Simulation summary

Calculations on B3 BeS with revPBE+D3 yield a lattice constant a of 4.782 Å. Experimentally, it has a = 4.862 Å (zinc blende).
With revPBE+D3, we obtain for B27 FeB a volume of 7.7 Å³ per atom. Measurements on it find a volume of 8.23 Å³/atom (300 K, diffraction).
Calculations on MgCu2-type GdAl$_{2}$ with vdW-DF-cx yield an elastic constant C33 of 170 GPa, an elastic constant C44 of 60.7 GPa and an elastic constant C66 of 60.7 GPa. Experiment gives GdAl2 (Fd-3m) a C44 of 64.61 GPa (4 K, measured elastic constants).
With BEEF-vdW, we obtain for C15 ZrV2 (Fd-3m) a lattice constant a of 7.365 Å. Experimentally, it has a = 7.439 Å (C15).
With PBE, we obtain for spinel MnFe$_{2}$O$_{4}$ a spin moment of Mn of 3.08 μB and a spin moment of Fe of 3.61 μB. Experiment gives MnFe2O4 (Fd-3m) an ordered moment of 4.6 μB (spinel, for Mn, 4.2 K, tetrahedral A site, neutron diffraction) and an ordered moment of 3.78 μB (spinel, for Fe, 300 K, octahedral B-site average, about 90% Fe, rest Mn, neutron diffraction).
Calculations on Gd$_{3}$Ga$_{5}$O$_{12}$ garnet with PBEsol yield a volume of 11.8 Å³ per atom. When it is measured, the volume is 11.87 Å³/atom (diffraction).
With RPBE, we obtain for Hf2SnC MAX phase (P63/mmc) a volume of 17.9 Å³ per atom.
Calculations on ZnB12O14(OH)10 (P21/c) with MS2 yield a calculated band gap of 6.24 eV.
With vdW-DF3-opt2, we obtain for rock-salt YSb (Fm-3m) a volume of 29.2 Å³ per atom. In experiments on it, the volume is 29.28 Å³/atom (diffraction).
With LDA, we obtain for LiCrGe$_{2}$O$_{6}$ pyroxene a spin moment of Cr of 2.21 μB. In the lab, LiCrGe2O6 (P21/c) shows an ordered moment of 2.33 μB (monoclinic pyroxene, low-temperature, powder, for Cr, neutron diffraction).
Calculations on LiGaS2 (Pna21) with PBE yield a lattice constant a of 6.596 Å, a lattice constant b of 7.918 Å and a lattice constant c of 6.300 Å. Experiment gives LiGaS2 (Pna21) a = 6.513, b = 7.863, c = 6.218 Å (orthorhombic Pna21, single crystal, X-ray diffraction, on the paper's own axes).
Calculations on spinel-type K$_{2}$Hg(CN)$_{4}$ with PBE+D3 yield an elastic constant C33 of 21.1 GPa, an elastic constant C44 of 1.9 GPa and an elastic constant C66 of 1.9 GPa.
Calculations on omeiite (OsAs$_{2}$) with r2SCANh yield a calculated band gap of 1.28 eV. Experimentally, it has an optical gap of 0.9 eV (298 K, diffuse reflectance).
With PBE, we obtain for rhombohedral Sb$_{2}$Te$_{3}$ (R-3m, no. 166) a calculated band gap of 0.26 eV. When Sb2Te3 (R-3m) is measured, the band gap is 0.2 eV (layered quintuple-layer structure, scanning tunneling spectroscopy).
Calculations on lillianite Pb$_{3}$Bi$_{2}$S$_{6}$ with optB88-vdW yield an isotropic shear modulus of 12.3 GPa, an isotropic Young's modulus of 34.3 GPa, an isotropic Poisson's ratio of 0.391, an elastic constant C11 of 92.7 GPa, an elastic constant C12 of 40.5 GPa and an elastic constant C13 of 31.5 GPa.
With HSE06+D3, we obtain for olivine LiMgPO$_{4}$ a calculated least direct gap of 7.84 eV.
With QSGW, we obtain for zinc-blende ZnSe (r2SCAN-optimized structure) a calculated band gap of 3.36 eV. In the lab, ZnSe (F-43m) shows a band gap of 2.6 eV (300 K).
Calculations on TiCoSn intermetallic (F-43m, no. 216) with revPBE+D3 yield a lattice constant a of 5.858 Å. As measured, TiCoSn (F-43m) has a = 5.997 Å (diffraction).
Calculations on scheelite-type KIO$_{4}$ with HSE06+D3 yield a lattice constant a of 5.696 Å and a lattice constant c of 12.367 Å. When KIO4 (I41/a) is measured, a = 5.75, c = 12.63 Å (tetragonal).
Calculations on filled skutterudite CeRu4Sb12 with r2SCAN0 yield a volume of 23.2 Å³ per atom.
With revTPSS, we obtain for B2 ScRu a volume of 16.1 Å³ per atom. In experiments on ScRu (Pm-3m), the volume is 16.43 Å³/atom (diffraction).
Calculations on cotunnite-type SnCl2 (Pnma) with r2SCAN+rVV10 yield a lattice constant a of 7.828 Å, a lattice constant b of 4.315 Å and a lattice constant c of 9.305 Å. Experiment gives it a = 7.793, b = 4.43, c = 9.207 Å (diffraction, on the paper's own axes).
Calculations on CsCl-type CsI with r2SCAN+rVV10 yield a bulk modulus of 14 GPa. In the lab, it shows a bulk modulus of 12.9 GPa (cesium chloride, single crystal, from stiffness constants).
Calculations on rock-salt LiCl (Fm-3m) with r2SCAN+D3 yield a TO phonon at Γ of 213 cm⁻¹. Experiment gives LiCl (Fm-3m) a zone-centre TO phonon of 191 cm⁻¹ (table mostly at 300 K).